Calculated properties

ordered Cd$_{0.5}$Zn$_{0.5}$SnO$_{3}$ (space group R3), uniaxial strain ∥ [0001]: +2.25%, transverse dimensions constant | PBEsol | calculated band gap 1.21 eV
CHfNTi (space group P4/mmm), +2.25% equibiaxial strain in (001), other strain components zero | WC | calculated band gap 0.00 eV
CuO (space group P4$_{2}$/mmc) | TPSS | density of electronic states g(E) within roughly 0.2 eV on either side of the Fermi level 0.545 states/eV per atom | average electron speed at the Fermi level 3.049 10⁵ m/s
AsBaNbO$_{6}$ (space group P312) | SCAN | V/N 14.8 Å³ per atom
half-Heusler NiSnTi | PW91 | VRH Poisson's ratio 0.274 | v$_{L}$ (polycrystal) 5.480 km s⁻¹ | polycrystalline shear wave velocity 3.059 km s⁻¹ | Debye temperature from elastic constants 389.9 K [measured: Poisson's ratio 0.271 (half-Heusler, polycrystal, hot-pressed), Debye temperature 417 K (calorimetric, low-temperature specific heat)]
HfO$_{2}$ (space group Pca2$_{1}$), at 10 gigapascals | r²SCAN | d$_{max}$ from O to its first coordination shell 2.185 angstrom | volumetric strain -3.905 %
tetragonal BaO$_{3}$Ti | rigid-ion Morse (force field) (remark: doubtful) | V/N 12.8 Å³ per atom [measured: volume 12.86 Å³/atom (diffraction)]
ordered ZnTe$_{0.5}$S$_{0.25}$Se$_{0.25}$ (space group Amm2), at 6 gigapascals | PBEsol | lattice parameter a 3.989 angstrom | b 7.984 angstrom | cell length c 11.19 angstrom | ρ 5.851 g cm⁻³ | nearest-neighbor distance averaged over all atoms 2.376 angstrom | shortest bond length from Te to its first coordination sphere 2.516 angstrom